Calculated properties

DFT-r2SCAN run on tetragonal TlMgRbF4 (I4mm) finished: density = 5.677 g/cm³, mean distance to the closest neighbouring atom = 2.238 Å, lattice parameter a = 4.031 Å, cell length c = 14.05 Å, mean bond length between the Rb site and its 9 nearest neighbours = 2.907 Å
DFT-r2SCAN run on BaTeO3 (P21/m) finished: density = 5.537 g/cm³, mean distance to the closest neighbouring atom = 2.048 Å, lattice parameter a = 4.638 Å, cell length b = 5.937 Å, cell length c = 7.101 Å, β (conventional cell) = 106.3 ° [lab value: a = 4.633, b = 5.943, c = 7.104 Å (X-ray diffraction, on the paper's own axes)]